DFT results

When Cd₃Mg₂Te₆Zn (P4̄m2, No. 115) is calculated with DD-r2SCANH, the calculated minimum direct band gap is 2.533 eV.
When zinc-blende GaN (F-43m) (+1.5% uniaxial strain along [111]) is calculated with HSE06 hybrid DFT, the calculated minimum direct band gap is 2.884 eV. In experiments on unstrained GaN (cubic, F-43m), the band gap is 3.23 eV (300 K).
We ran revTPSS on ordered Mg₀.₅Cd₀.₅S₀.₅Te₀.₅ (P3m1, No. 156) (uniaxial strain ∥ [0001]: +1%, transverse dimensions constant) and found that its calculated minimum direct band gap is 0.850 eV.
We ran HSE06 hybrid DFT on AgBr₃Na₂ (Immm, No. 71) and found that its calculated minimum direct band gap is 4.011 eV.
We ran HSE06+D3(BJ) on InS₃Sb (C2/m, No. 12) ((100) plane strained biaxially by +0.5%) and found that its calculated minimum direct band gap is 1.862 eV, its energy relative to the unstrained structure is 0.436 meV/atom and its ⟨σ_∥⟩ (tension positive) is 0.597 GPa.
When ordered In₀.₂₅Al₀.₇₅P₀.₇₅As₀.₂₅ (Amm2, No. 38) is calculated with DD-RSH-CAM, the calculated minimum direct band gap is 1.829 eV.
When Ca2PbBr6 (C2/m) is calculated with HSE06 hybrid DFT, the calculated minimum direct band gap is 4.374 eV.
When AsSb₃Se₄Te₂ (Pm, No. 6) is calculated with HISS, the calculated minimum direct band gap is 0.771 eV.
When Y2Ga2AlN5 (R-3m) is calculated with RS-DDH, the calculated minimum direct band gap is 2.521 eV.
We ran HSEsol on barium carbonate (R3m, No. 160) ((0001) plane strained biaxially by -0.5%) and found that its calculated minimum direct band gap is 6.475 eV, its energy relative to the unstrained structure is 0.294 meV/atom and its ⟨σ_∥⟩ (tension positive) is -0.524 GPa.
When alpha-silver aluminium oxide ((0001) plane strained biaxially by -1.6%) is calculated with HSE06 hybrid DFT, the calculated minimum direct band gap is 4.166 eV.
We ran HSE06+D3 on selenium monosulfide (P1, No. 1) ((010) plane strained biaxially by +3%) and found that its calculated minimum direct band gap is 2.622 eV, its energy relative to the unstrained structure is 8.342 meV/atom and its ⟨σ_∥⟩ (tension positive) is 1.548 GPa.
We ran HSE06 hybrid DFT on SeSnTeZn (Pm, No. 6) and found that its calculated minimum direct band gap is 0.452 eV, its hole effective mass m_h* harmonically averaged over directions is 0.136 m₀, its modulus of rigidity (Hill average) is 12.83 GPa, its polycrystalline Young's modulus (Hill) is 31.05 GPa, its polycrystalline Poisson's ratio ν (Hill average) is 0.210 and its aggregate compressional wave velocity V_P is 2.583 km s⁻¹.
We ran r2SCAN0 on K2BaSrI6 (R3) (-1.5% biaxial strain in the (0001) plane) and found that its calculated minimum direct band gap is 6.183 eV.
We ran DFT (PBEsol) on Ba₂FN (R3̄m, No. 166) (at 4 GPa) and found that its calculated minimum direct band gap is 0.707 eV.
We ran HSE06 hybrid DFT on yttrium orthoniobate (P2₁/c, No. 14) and found that its calculated minimum direct band gap is 3.570 eV. When YNbO4 (monoclinic fergusonite, C2/c) is measured, the band gap is 4.55 eV (powder, UV-vis diffuse reflectance).